pyrargyrite Ag3SbS3 (space group R3c), Si substituting for Sb, 1 in 4
functional: SevenNet-l3i5+D3(BJ) (machine-learned potential)
energy of substitution: -0.28 eV

Ge2SiC3 (space group Cm, monoclinic), Ge-site In (3-fold site), 1 in 12
functional: r2SCAN meta-GGA
lattice constant a: 10.56 Å
lattice parameter b: 3.179 Å
c-axis lattice parameter: 4.697 Å
mean dopant-site bond length (CN = 3): 2.212 Å
relative change in volume per atom: 1.560 %

Ge3Sn (space group P-3m1, trigonal), Sn-site Mn, 1 in 8
functional: DFT (PBEsol)
remark: doubtful: the moment doesn't fit the electron count, so bands are partly filled on this k-mesh
net μ_spin per cell: 4.107 μ_B
maximum local spin moment: 3.405 μ_B

BiTaS4 (space group P-6m2, hexagonal)
functional: PBE+D3(BJ)
lattice constant a: 3.461 Å
c-axis lattice parameter: 12.30 Å

LaIn3 (space group Pm-3m), (111) surface, 5.5 Å film
functional: DFT (PBE)
E_vac − EF: 3.39 eV

Janus SnSSe, neutral native Sn interstitial, under +0.8% of biaxial strain in the (0001) plane, 27-atom cell, from the pure elements
functional: PBE+D3(BJ)
formation energy: 0.72 eV

2H-SiC (space group P63mc), P substituting for Si, 1 in 18
functional: DFT (PBEsol)
energy of substitution: 2.22 eV

KAgNa2Ti2O6 (space group C2, monoclinic)
functional: AM05
calculated electronic band gap: 1.96 eV

WMoS4 (space group Pmma, orthorhombic)
functional: rev-vdW-DF2
heat of formation: -1.08 eV per atom

orthorhombic germanium selenide
functional: rev-vdW-DF2
lattice constant a: 11.13 Å
lattice parameter b: 3.904 Å
c-axis lattice parameter: 4.350 Å
mass density: 5.329 g/cm³
avg. NN distance rNN: 2.576 Å
average layer spacing d_avg: 5.563 Å
measured: a = 10.82, c = 4.403 Å (orthorhombic black-phosphorus-like, Pnma setting, X-ray diffraction, on the paper's own axes), density 5.6 g/cm³ (orthorhombic, 298 K)

WV3S4Te4 (space group P3m1), I substituting for Te (site 3 of 4), 6.25% I
functional: DFT-LDA
DOS within ~0.4 eV of EF: 0.557 states/eV per atom
DOS spin polarization near EF: -25.65 %
net μ_spin per cell: 9.144 μ_B
maximum local spin moment: 0.870 μ_B

VNiSi (space group F-43m, cubic)
functional: DFT (PBEsol)
K0: 184 GPa

CdHgZn3S5 (space group R3m), (11-20) surface, 3.9 Å film
functional: DFT (PBEsol)
ionization potential (IP): 5.99 eV

YSc2InN4 (space group I4/mmm, tetragonal)
functional: PET-OMAD-S (machine-learned potential)
mean atomic volume: 12.4 A^3/atom

AlB2N2P (space group Imm2), (100) surface, 3.8 Å film
functional: r2SCAN meta-GGA
remark: doubtful: it includes the strain energy of another functional's geometry
surface energy: 2.27 J m⁻²

Pb2SSe(110) surface (space group P4/mmm, tetragonal), 12.0 Å film
functional: DFT (PBE)
calculated Eg^dir: 0.982 eV
measured: bulk PbS0.5Se0.5 (alloy, Fm-3m): band gap 0.33 eV (300 K)